Calculated properties

crystal  space group  experimental value  functional  result
SrIn2O4  Pnma  a = 9.809, b = 3.265, c = 11.449 Å (diffraction, on the paper's own axes)  AM05  lattice constant a 9.833 Å; lattice constant b 3.277 Å; lattice constant c 11.524 Å
α-GeSe  -  band gap = 1.1 eV (orthorhombic, indirect)  HSEsol  computed band gap 1.16 eV